alpha-caesium chloride in Pm-3m
functional: HSE06
length of lattice vector a: 4.175 angstrom
experiment: a = 4.12 Å (CsCl structure, 293 K)

rock-salt ytterbium(III) phosphide
functional: revPBE
net magnetization: 0.00 μ_B/atom

CsSCN (caesium thiocyanate) in Pnma
functional: r2SCAN+D4
formation energy per atom: -0.56 eV/atom
experiment: formation enthalpy -50 kcal/mol (298 K, thiocyanate)

GdFeO3 in Pnma
functional: PBE0
remark: the highest of several in any direction
zone-center LO phonon frequency: 644 cm^-1

spinel-type potassium cadmium cyanide
functional: BEEF-vdW
V/N: 25.6 Å³ per atom
experiment: volume 24.06 Å³/atom (diffraction)

Nb2Rb3AsSe11 in Cc
functional: PBEsol
V/N: 28.8 Å³ per atom
experiment: volume 29.12 Å³/atom (diffraction)

Ba(N3)2 in P21/m
functional: r2SCANh
static k value: 6.8
experiment: static permittivity 7.7

LiNO3 (lithium nitrate) in R-3c
functional: revPBE
length of lattice vector a: 4.852 angstrom
cell parameter along the c axis: 16.060 angstrom
experiment: a = 4.692, c = 15.22 Å